Simulation summary

monoclinic Ag₃C₃N₃S₂Te [Cm, #8] was studied in r2SCAN, where its average electron effective mass equals 0.52 m_e.

hexagonal scandium antimonide [P6₃/mmc, #194] was studied in r2SCAN, where its mean density of states in a window of roughly ±0.2 eV centred on EF equals 0.189 states/eV per atom, its mean magnitude of the group velocity on the Fermi surface equals 4.916 10⁵ m/s, its orientationally averaged unscreened plasma frequency equals 2.234 eV, its intraband plasma frequency ωp (E ∥ ab) equals 2.361 eV, its product of resistivity and electron mean free path, averaged over directions equals 56.95 10⁻¹⁶ Ω m² and its product of resistivity and electron mean free path in the ab plane equals 50.93 10⁻¹⁶ Ω m².

Within HSE06, rhombohedral magnesium germanium nitride [R3̄m, #166] is found to have a theoretical bandgap energy of 3.76 eV. In experiments on MgGeN2 (Pna21), the band gap is 4.28 eV (film, optical transmittance).

rhombohedral B₆C [R3̄m, #166] was studied in HSE06, where its average volume per atom equals 7.7 Å³/atom. Experiment gives B6C (Cmcm) a volume of 8.21 Å³/atom (diffraction).

beta-lutetium pyrosilicate was studied in r2SCAN+D3(BJ)-ATM (remark: without LO-TO splitting), where its highest phonon wavenumber at q = 0 (without LO–TO splitting) equals 1112 1/cm.

Within mBEEF, tetragonal Ag₂CdS₄Zr [I4̄2m, #121] (-1% biaxial strain in the (100) plane) is found to have a strain energy per atom of 0.770 meV/atom and an average in-plane normal stress (+ tensile, − compressive) of -0.404 GPa.

rhombohedral CaCuF₆ [R3̄, #148] (-0.8% biaxial strain in the (0001) plane) was studied in r2SCAN+D3(BJ)-ATM, where its spin polarization near EF equals 100 %, its max. atomic spin moment ms equals 0.660 Bohr magnetons, its strain energy per atom equals 0.131 meV/atom and its average in-plane normal stress (+ tensile, − compressive) equals -0.389 GPa.

K2Na2OSe [P4mm] was studied in AFQMC, where its E_coh per atom equals 2.744 eV per atom.